Computed values

SiGe7 (Pmm2, orthorhombic) | PET-MAD-S 1.6 (machine-learned potential) | formation energy: 0.02 eV/atom
vacancy-ordered double perovskite Cs2SnI6 | PBEsol | formation energy: -1.14 eV/atom
GeHf3O8 (C2, monoclinic) | SevenNet-0 (machine-learned potential) | formation energy: -2.91 eV/atom
cubic perovskite KTaO3, input structure in space group P4/mbm | r2SCAN | formation energy: -2.95 eV/atom; vs experiment: formation enthalpy -1408 kJ/mol (perovskite, powder, calorimetry)